Benchmark for RbAu3Se2 (P-3m1)

Volume. Calculations give 28.88 Å³/atom with SCAN, 28.4 Å³/atom with rev-vdW-DF2, 31.67 Å³/atom with MACE-MPA-0 (machine-learned potential), 29.68 Å³/atom with r2SCAN, 30.7 Å³/atom with vdW-DF, 31.81 Å³/atom with mBEEF, 33.08 Å³/atom with revPBE, 32.03 Å³/atom with HSE06, 28.16 Å³/atom with SG4, 27.86 Å³/atom with r2SCAN+rVV10, 24.87 Å³/atom with PBEsol+D3(BJ), 32.12 Å³/atom with PBE, 28.02 Å³/atom with PBEsol and 27.94 Å³/atom with PET-OMAD-S (machine-learned potential). Experiment gives 28.17 Å³/atom (diffraction).

Lattice constant c. Calculations give 5.674 Å with HSE06, 5.372 Å with PBEsol and 5.636 Å with PBE. In the lab it is 5.224 Å (single crystal, single-crystal diffraction).

Lattice constant a. Calculations give 6.259 Å with HSE06, 6.043 Å with PBEsol and 6.284 Å with PBE. Experiment gives 6.112 Å (diffraction).